First-principles data

crystal & symmetry & case & method & result & expt. \\
\hline
AgBS$_2$ & I-42d & - & PET-OMat-S+D3(BJ) (machine-learned potential) & lowest optical phonon at the zone centre (negative if imaginary) 22.01 cm⁻¹ & - \\
Cd3SSe2 & I-4m2 & - & DFT-PBE & energy of formation -0.62 eV/atom & - \\
Ni2GeSi & Pmc21 & +1% biaxial strain in the (010) plane & PET-MAD-S 1.6 (machine-learned potential) & energy relative to the unstrained cell 1.697 meV/atom; mean in-plane stress, positive in tension 2.102 GPa & - \\
Co & Fm-3m & - & DFT-PBEsol & bulk modulus 251 GPa & bulk modulus = 182 GPa (300 K) \\
NbNi$_4$ & I4/m & - & DFT-PBE & volume 12.2 Å³/atom & - \\
Pt$_3$Au & Pm-3m & - & EAM (force field) & shear modulus (Hill average) 45.65 GPa; Young's modulus (Hill average) 129.1 GPa; elastic constant C11 293.5 GPa; elastic constant C12 230.4 GPa; elastic constant C44 58.46 GPa; Poisson's ratio (Hill average) 0.414 & - \\
rock-salt TaC & Fm-3m & - & rSCAN & density of states within about 0.2 eV of the Fermi level 0.304 states/eV per atom; mean Fermi velocity 9.984 10⁵ m/s & - \\
GeSSe & - & nanosheet, -1.5% biaxial strain in its plane & DFT (LDA) & energy relative to the unstrained cell 3.450 meV/atom; mean in-plane stress, positive in tension -1.014 N/m & - \\
SiGe$_5$N$_8$ & Pm & - & DFT (LDA) & volume 11.6 Å³/atom & - \\
InPO$_4$ & Pnma & +1.2% uniaxial strain along [010] & DFT-r2SCAN & energy relative to the unstrained cell 0.614 meV/atom; uniaxial stress, positive in tension 1.637 GPa & - \\
NiPd$_2$Zn & P4/mmm & on the lattice of NiCu2Zn & DFT-PBE & net moment 0.05 μB/atom & - \\
SiGe$_5$Sb$_8$ & Pm & - & DFT-r2SCAN & mean distance from the Sb site to its 3 nearest neighbours 2.703 Å & - \\